First-principles data

trigonal Ca3Mg2Cu2As4 [P-3m1, No. 164], keeping the Sr3Mg2Cu2As4 lattice | HSE06 hybrid DFT | calculated lowest direct bandgap: 0.918 eV
CsCdCl3 [P63/mmc], on the lattice of FrCdCl3 | DD-r2SCANH | calculated lowest direct bandgap: 7.060 eV; vs experiment: CsCdCl3 (hexagonal perovskite, P63/mmc): optical gap = 5.13 eV (nanostructure, diffuse reflectance UV-vis)
Ga3AlN4 [Amm2], +1.5% uniaxial strain along [001] | DFT (PBEsol) | volume: 11 Å3/atom
tetragonal UNI [P4/nmm, No. 129] | vdW-DF2 | lowest Γ-point phonon frequency excluding acoustic modes (imaginary reported as negative): 49.47 1/cm
MgIn2SiO6 [R-3] | DFT-LDA | E_f: -2.4 eV/atom
trigonal Ca3SSe2 [P-3m1, No. 164], at p = 2 GPa | r2SCAN meta-GGA | volume: 24 Å3/atom
monoclinic Si4Ge3C [Cm, No. 8] | vdW-DF3-opt2 | near-Fermi-level density of states (DOS, window half-width ≈ 0.4 eV): 0.084 states/eV per atom
tetragonal InAlN2 [I-42d, No. 122], -0.5% uniaxial strain parallel to [001] | revPBE0 | calculated Eg: 3.2 eV; vs experiment: Al0.5In0.5N (alloy, wurtzite, P63mc): optical gap = 2.56 eV (film, sputtered on sapphire, degenerate n-type 10^20-10^21 cm-3, Burstein-Moss shifted)
tetragonal Ni2PtPd [P4/mmm, No. 123] | SevenNet-0 (machine-learned potential) | incompressibility: 206 GPa
rhombohedral Na4BaP2 [R-3m, No. 166] | PBEsol+D3(BJ) | E_f: -0.6 eV/atom
orthorhombic RbAg2Cl3 [Immm, No. 71] | DFT-LDA | volume: 24 Å3/atom
orthorhombic SrTiSi2O7 [Cmcm, No. 63], +1.5% uniaxial strain parallel to [001] | r2SCAN meta-GGA | volume: 13 Å3/atom
AlB2-type titanium diboride | r2SCAN meta-GGA (remark: doubtful) | intraband plasma frequency ωp (E ∥ c): 3.520 eV
Y3GaN [Pm-3m], -0.8% uniaxial strain along [001] | DFT (PBEsol) | near-Fermi-level density of states (DOS, window half-width ≈ 0.2 eV): 0.352 states/eV per atom | direction-averaged ωp: 3.252 eV | in-plane Drude plasma frequency: 3.258 eV | intraband plasma frequency ωp (E ∥ c): 3.241 eV | product of resistivity and electron mean free path, averaged over directions: 22.50 10⁻¹⁶ Ω m² | in-plane ρ0 × λ (⊥ c): 22.43 10⁻¹⁶ Ω m²
monoclinic Li5CuO4 [C2/m, No. 12], -1.5% biaxial strain parallel to (100) | HSE06 hybrid DFT | first-shell O bond distance (max.): 1.953 Å | ε⊥ (normal to the (100) plane): 1.139 %
PdCuZn [I4mm] | PET-OMAD-S (machine-learned potential) | c44: 91.93 GPa | VRH Poisson's ratio: 0.377
orthorhombic PtNiGeSi [Pmm2, No. 25], at p = 2.5 GPa | WC | calculated Eg: 0.0 eV
CaCuO2 [P4/mmm] | PBEsol+DMFT | largest long-lived d-shell local moment in the paramagnetic state: 0.240 μB | maximum instantaneous local moment of a d shell: 0.793 μB | ratio of the quasiparticle effective mass to the band mass: 2.100
tetragonal Cd2SeTe [P4/mmm, No. 123] | DFT-LDA | E_f: -0.3 eV/atom
tetragonal MoTi5N6 [P4/mmm, No. 123] | DFT-LDA | near-Fermi-level density of states (DOS, window half-width ≈ 0.4 eV): 0.483 states/eV per atom
hexagonal Y2Zn2Te [P-6m2, No. 187] | DFT (PBEsol) | lowest Γ-point phonon frequency excluding acoustic modes (imaginary reported as negative): 98.08 1/cm | phonon-limited basal-plane resistivity at 300 K: 46.23 uOhm cm | ρc (phonon-limited, 300 K): 97.30 uOhm cm | electron-phonon coupling constant λ: 0.316 | electronic mean free path ℓ at 300 K: 6.003 nm
HfZrTi2As2 [I4mm], at 10 GPa | rMS-RPBEl | near-Fermi-level density of states (DOS, window half-width ≈ 0.2 eV): 0.456 states/eV per atom
InGa3P2Sb2 [R3m], on the lattice of InGa3As2Sb2 | r2SCAN meta-GGA (remark: without LO-TO splitting) | highest Γ-point phonon frequency: 337 1/cm
rhombohedral B2NP [R3m, No. 160] | PBE0 | calculated lowest direct bandgap: 3.115 eV
rhombohedral Na2MgHgF6 [R3, No. 146], -0.5% uniaxial strain parallel to [1-100] | AK13 | calculated Eg: 4.4 eV
rhombohedral Sc2SnSe [R-3m, No. 166], keeping the Sc2GeSe lattice | AM05 | near-Fermi-level density of states (DOS, window half-width ≈ 0.2 eV): 0.456 states/eV per atom | mean Fermi speed: 3.716 10⁵ m/s
rhombohedral CaPd2Sn [R-3m, No. 166], +1.5% uniaxial strain parallel to [1-100] | r2SCAN meta-GGA | calculated Eg: 0.0 eV
BaZn2InSn [I-4m2] | HSE06 hybrid DFT | volume: 26 Å3/atom
rhombohedral CsFeF6 [R-3m, No. 166], keeping the FrFeF6 lattice | HSE06 hybrid DFT (remark: without LO-TO splitting) | highest Γ-point phonon frequency: 684 1/cm
rhombohedral MgMnC2O6 [R-3, No. 148] | r2SCAN+rVV10 | calculated Eg: 3.6 eV
rhombohedral Ni2Cu3 [R-3m, No. 166] | EAM (force field) (remark: without LO-TO splitting) | highest Γ-point phonon frequency: 287 1/cm
rhombohedral PdPt2Bi2 [R-3m, No. 166], -1% biaxial strain parallel to (0001) | r2SCAN meta-GGA | near-Fermi-level density of states (DOS, window half-width ≈ 0.2 eV): 0.397 states/eV per atom | ΔE vs. the undeformed cell: 2.258 meV atom⁻¹ | average in-plane stress (σxx + σyy)/2 (tensile > 0): -1.645 GPa